First-principles data

At the TPSS level, a two-dimensional (2D) nanosheet of InBiSnTe4 (remark: doubtful) shows an ionization potential of 4.9 eV.
According to rev-vdW-DF2, a two-dimensional (2D) nanosheet of MoTe2 (molybdenum ditelluride) (remark: without LO-TO splitting) has a highest optical phonon frequency at Γ of 287 cm^-1.
According to SevenNet-l3i5 (machine-learned potential), Al2Cu2Ni [R3m] (remark: without LO-TO splitting) has a highest optical phonon frequency at Γ of 391 cm^-1.
According to SevenNet-0+D3(BJ) (machine-learned potential), ordered Mg0.375Cd0.125Zn0.5O [Pm] has an isotropic shear modulus μ (Hill approximation) of 37.33 GPa and a Hill-averaged Young's modulus of 101.9 GPa.
At the PET-OMat-S (machine-learned potential) level, InBi (indium bismuthide) [P6_3mc] (remark: without LO-TO splitting) shows a highest optical phonon frequency at Γ of 135 cm^-1.
At the DFT (LDA) level, Al2O3 (alumina) [Pbcn] shows a V/N of 8 Å^3/atom. In the lab, Al2O3 (R-3c) shows a volume of 8.47 Å³/atom (diffraction).
According to DFT-PBEsol, h-scandium nitride [P6_3/mmc] (-3% uniaxial strain along [0001]) (remark: doubtful) has an εs of 23. In the lab, ScN (Fm-3m) shows a static permittivity of 29.5 (film, spectroscopic ellipsometry).
According to rSCAN, TlCl (thallium chloride) [Fm-3m] has a ν (Hill average) of 0.365, a polycrystalline longitudinal sound velocity of 2.289 km/s, an isotropic aggregate VS of 1.055 km/s and an elastic-constant Debye temperature TD of 110.5 K. In the lab, TlCl (CsCl type, Pm-3m) shows a transverse speed of sound of 1.147 km/s (300 K, Hill average from single-crystal constants, ultrasonic pulse). In the lab, TlCl (Pm-3m) shows a Poisson's ratio of 0.33, a longitudinal speed of sound of 2.26 km/s (298 K) and a Debye temperature of 125 K (from elastic constants).
At the DFT-PBE level, MgCdSSe [P3m1] shows a mass per unit volume of 3.898 g cm⁻³, a mean nearest-neighbour (NN) spacing of 2.555 angstrom, a unit-cell parameter a of 4.212 angstrom, a c of 6.871 angstrom and a mean distance between the cadmium site and the 4 closest atoms of 2.624 angstrom.
At the HSE06@PBE level, hexagonal sodium antimonide [P6_3/mmc] (at 0.5 GPa) shows a computed minimum vertical band gap of 1.090 eV. As measured, Na3Sb (hexagonal, Na3As type, P63/mmc) has a band gap of 1.1 eV (n-type).
According to AM05, Ge5Si7 [Pmm2] has a directional harmonic mean hole mass ⟨1/mh*⟩⁻¹ of 0.163 m_e.
According to DFT-PBEsol, Ta2O5 (tantalum pentoxide) [Pbam] (-3% biaxial strain in the (001) plane, other dimensions held) has a mean nearest-neighbour (NN) spacing of 1.860 angstrom, a shortest bond length from O to its first coordination sphere of 1.814 angstrom and a d_max from O to its first coordination shell of 2.019 angstrom.
At the WC level, Ti2CaPbO6 [I-42m] (remark: doubtful) shows a CBM effective mass of 0.78 m_e.
At the RPBE level, beta-lithium phosphate shows a computed minimum vertical band gap of 5.776 eV. Measurements on Li3PO4 (Pnma) find an optical gap of 8.37 eV (single crystal, 78 K, optical absorption edge at K = 100 cm-1).
At the SCAN level, ordered HfS1.75Se0.25 [Pm] shows a computed minimum vertical band gap of 1.068 eV.
At the DFT (LDA) level, orthorhombic tungsten ditelluride (-3.6% biaxial strain in the (001) plane) shows a computed electronic band gap of 0.0 eV. When WTe2 (1T' monolayer, Pmn21) is measured, the band gap is 0.06 eV (monolayer, film, doped, ARPES).
At the DFT-PBEsol level, NbZrHf2Si4 [Pmm2] shows an E_form of -0.5 eV per atom.
At the GFN1-xTB (tight binding) level, ReMo3S8 [Imm2] (+1.8% shear strain between [001] and [010]) shows an electronic density of states near the Fermi level (within about 0.4 eV) of 0.240 states/eV per atom.
At the PET-OMat-S (machine-learned potential) level, LaNaSbI [P4/mmm] shows an elastic stiffness c44 of 10.50 GPa, a ν (Hill average) of 0.285, a polycrystalline longitudinal sound velocity of 3.482 km/s, an isotropic aggregate VS of 1.909 km/s and an elastic-constant Debye temperature TD of 193.3 K.
According to rVV10, normal spinel magnesium indium oxide has a V/N of 13 Å^3/atom.
According to revTPSS, Mg3O2Se [P-3m1] has a V/N of 13 Å^3/atom.
According to DFT-PBE, WP2 [C2/m] (+1% biaxial strain in the (010) plane) has an electronic density of states near the Fermi level (within about 0.2 eV) of 0.275 states/eV per atom.
According to PET-OMat-S+D3(BJ) (machine-learned potential), HfZr4O10 [I4/m] (+0.75% biaxial strain in the (001) plane) has a V/N of 11 Å^3/atom.
According to PET-OMat-S (machine-learned potential), NbCrCN [R3m] has an elastic stiffness c44 of 29.73 GPa, a ν (Hill average) of 0.372, a polycrystalline longitudinal sound velocity of 7.081 km/s, an isotropic aggregate VS of 3.192 km/s and an elastic-constant Debye temperature TD of 495.2 K.